Relaxed structures from a DFT study of Sn on Zn's site in ZnS (F-43m)

They can include metastable forms and reference structures, such as a clean host or a free molecule. Learned potentials proposed many of the starting structures, and made any amorphous part.

A periodic cell (S27SnZn26, charge -1, net moment 1 μB), relaxed in DD-RSH-CAM:
54
Lattice="-8.0852 0 8.0852 0 8.0852 8.0852 -8.0852 8.0852 0" pbc="T T T"
Zn -5.411 2.782 2.663
Zn -2.783 0.168 2.782
Zn -8.114 5.387 2.751
S -4.039 4.088 4.036
S -6.748 6.764 4.033
S -9.418 9.507 4.064
Zn -5.268 0.167 5.27
Zn -2.669 2.778 5.406
Zn -5.388 5.448 5.384
Zn -8.096 8.109 5.382
Zn -8.094 2.681 5.46
S -6.725 4.085 6.726
S -9.439 6.747 6.722
S -4.036 6.761 6.747
S -6.735 9.44 6.736
S -12.095 9.505 6.742
S -9.408 12.178 6.761
Sn -8.043 15.285 8.037
Zn -10.691 2.674 8.065
Zn -5.457 2.687 8.1
Zn -13.411 5.39 8.058
Zn -8.081 5.419 8.081
Zn -2.753 5.385 8.111
Zn -10.777 8.107 8.067
Zn -5.384 8.107 8.094
Zn -8.083 10.787 8.078
S -14.9 9.391 9.337
S -9.431 4.08 9.435
S -6.719 6.744 9.441
S -12.123 6.763 9.416
S -9.425 9.441 9.428
S -4.066 9.507 9.418
S -12.177 12.068 9.438
S -6.764 12.184 9.401
S -9.836 14.625 9.832
Zn -8.058 2.68 10.698
Zn -13.534 8.13 10.71
Zn -10.773 5.443 10.77
Zn -8.066 8.105 10.775
Zn -10.797 10.774 10.797
Zn -13.458 13.474 10.805
S -9.416 6.761 12.121
S -12.122 9.384 12.13
S -6.739 9.503 12.094
S -14.822 12.061 12.071
S -12.101 14.841 12.108
S -9.431 12.062 12.179
Zn -8.065 5.394 13.421
Zn -10.706 8.123 13.537
Zn -13.451 10.783 13.453
Zn -10.797 13.471 13.458
S -14.323 14.55 14.324
S -12.059 12.054 14.824
S -9.329 9.38 14.909

A periodic cell (S27SnZn26, charge -2), relaxed in DD-RSH-CAM:
54
Lattice="-8.0852 0 8.0852 0 8.0852 8.0852 -8.0852 8.0852 0" pbc="T T T"
Zn -5.679 5.811 0.189
Zn -2.709 0.128 2.708
S -4.035 4.055 4.03
S -6.736 6.752 4.012
S -9.403 9.473 4.035
Zn -5.27 0.056 5.273
Zn -8.082 2.679 5.447
Zn -2.674 2.715 5.379
Zn -5.368 5.449 5.366
Zn -8.083 8.095 5.376
Zn -0.221 5.821 5.697
S -6.712 4.091 6.715
S -9.435 6.731 6.709
S -4.012 6.75 6.737
S -6.721 9.424 6.722
S -12.113 9.459 6.727
S -9.45 12.098 6.756
Sn -7.946 15.272 7.945
Zn -10.71 2.697 8.021
Zn -5.441 2.687 8.091
Zn -8.083 5.414 8.086
Zn -10.759 8.1 8.06
Zn -5.377 8.093 8.082
Zn -8.067 10.773 8.062
Zn -10.836 13.418 8.1
S -14.898 9.41 9.327
S -9.42 4.053 9.423
S -6.704 6.729 9.44
S -9.418 9.444 9.424
S -4.038 9.473 9.403
S -6.76 12.111 9.437
S -12.068 6.802 9.473
S -12.182 12.072 9.455
S -9.681 14.663 9.681
Zn -8.017 2.699 10.715
Zn -13.517 8.171 10.716
Zn -5.387 10.806 10.749
Zn -10.76 5.386 10.753
Zn -8.056 8.096 10.762
Zn -10.798 10.76 10.801
Zn -8.1 13.419 10.838
Zn -13.512 13.427 10.877
S -12.016 14.817 12.024
S -9.478 6.799 12.061
S -6.722 9.459 12.112
S -14.911 12.091 12.114
S -12.149 9.433 12.16
S -9.446 12.066 12.188
Zn -10.709 8.165 13.524
Zn -13.472 10.897 13.472
Zn -10.867 13.426 13.513
S -14.115 14.263 14.098
S -9.316 9.4 14.912
S -12.107 12.089 14.912

A periodic cell (S27SnZn26, charge -4), relaxed in DD-RSH-CAM with forces of up to 0.17 eV/Å left:
54
Lattice="-8.0852 0 8.0852 0 8.0852 8.0852 -8.0852 8.0852 0" pbc="T T T"
Zn -2.16 0.373 2.077
Zn -5.352 2.699 2.664
S -4.011 4.041 4.044
S -6.718 6.734 4.017
S -9.365 9.446 4.004
Zn -10.72 10.74 5.341
Zn -5.35 0.067 5.398
Zn -5.391 5.434 5.377
Zn -8.074 8.062 5.352
Zn -0.478 5.997 6.215
S -6.704 4.047 6.697
S -9.42 6.7 6.718
S -4.042 6.785 6.667
S -12.049 9.444 6.731
S -6.701 9.388 6.707
S -9.442 11.959 6.777
Zn -2.437 5.668 8.002
Zn -8.045 5.379 8.078
Zn -10.758 8.06 8.086
Zn -5.36 8.051 8.092
Zn -13.453 10.748 8.056
Zn -8.044 10.701 8.091
Sn -8.488 15.5 8.614
S -4.053 9.502 9.347
S -12.196 12.071 9.348
S -9.377 4.024 9.445
S -14.752 9.485 9.389
S -6.691 12.056 9.395
S -12.078 6.703 9.47
S -6.699 6.7 9.454
S -9.411 9.381 9.48
S -10.498 14.299 10.218
Zn -8.132 13.71 10.464
Zn -13.5 8.124 10.728
Zn -10.8 10.879 10.734
Zn -10.691 5.387 10.817
Zn -8.032 8.045 10.829
Zn -15.981 10.811 10.814
Zn -13.403 13.389 10.869
S -9.34 12.149 12.05
S -12.144 9.478 12.092
S -6.691 9.463 12.101
S -9.405 6.75 12.205
S -14.892 12.232 12.226
S -12.248 14.833 12.251
Zn -8.078 10.844 13.382
Zn -13.513 10.863 13.421
Zn -10.799 13.471 13.353
Zn -10.762 8.224 13.468
S -9.319 9.509 14.698
S -12.064 12.097 14.805
S -14.591 14.932 14.872
Zn -10.659 10.741 16.081
Zn -13.44 13.442 16.144

A periodic cell (S27SnZn26, charge -3, net moment 1 μB), relaxed in DD-RSH-CAM with forces of up to 0.12 eV/Å left:
54
Lattice="-8.0852 0 8.0852 0 8.0852 8.0852 -8.0852 8.0852 0" pbc="T T T"
Zn -2.331 0.185 2.349
S -4.026 4.045 4.02
S -6.715 6.764 3.999
S -9.332 9.466 3.99
Zn -2.672 2.639 5.311
Zn -5.32 0.051 5.35
Zn -8.07 2.676 5.398
Zn -5.405 5.419 5.355
Zn -8.06 8.087 5.371
Zn -0.438 5.924 6.091
S -6.717 4.057 6.699
S -9.412 6.73 6.717
S -4.066 6.767 6.669
S -6.691 9.415 6.724
S -12.075 9.45 6.719
S -9.439 11.933 6.723
Zn -2.423 5.62 7.903
Zn -10.69 2.707 8.028
Zn -5.376 2.689 8.054
Zn -13.416 5.395 8.053
Zn -8.048 5.399 8.079
Zn -10.762 8.088 8.075
Zn -5.364 8.061 8.091
Zn -8.062 10.714 8.092
Sn -8.48 15.492 8.526
S -12.185 12.084 9.347
S -14.792 9.534 9.381
S -4.016 9.473 9.376
S -6.707 12.11 9.38
S -9.388 4.057 9.451
S -12.096 6.746 9.463
S -6.7 6.721 9.454
S -9.416 9.398 9.473
S -10.286 14.133 10.154
Zn -8.079 13.611 10.621
Zn -13.511 8.181 10.705
Zn -5.371 10.792 10.734
Zn -10.804 10.872 10.743
Zn -10.72 5.415 10.803
Zn -8.042 8.061 10.816
Zn -15.971 10.884 10.813
Zn -13.394 13.413 10.851
S -12.151 9.485 12.107
S -6.696 9.463 12.103
S -9.351 12.067 12.149
S -9.433 6.778 12.18
S -14.876 12.289 12.24
S -12.148 14.886 12.161
Zn -13.518 10.879 13.419
Zn -10.781 13.489 13.367
Zn -10.786 8.209 13.483
S -9.362 9.449 14.813
S -12.071 12.119 14.803
S -14.586 14.907 14.81
